Calculated properties

Crystal & Space group & System & Method & Mean atomic volume [Å³ per atom] & measured \\
\hline
TaZnAl2 & I4/mmm, #139 & - & SevenNet-l3i5 (machine-learned potential) & 15.6 & - \\
Ba10InGa & I4/mmm & - & HSE12s & 57.1 & - \\
Ge5SnS4Se2 & P-3m1 & - & HISS & 21.6 & - \\
BaCO3 & Imm2, #44 & - & r2SCAN & 16.1 & BaCO3 (Pnma): volume 15.19 Å³/atom (diffraction) \\
ordered Mg0.75Zn0.25O & Pmmm, #47 & - & vdW-DF2 & 10.2 & - \\
Ga7NAs6 & R3m & - & r2SCAN & 21.1 & - \\
xenotime-type LuPO4 & - & -3% uniaxial strain along [001] & r2SCAN & 11.3 & unstrained LuPO4 (I41/amd): volume 11.44 Å³/atom (298 K, diffraction) \\
KRhSe2 & P-3m1, #164 & - & PBEsol & 22.6 & - \\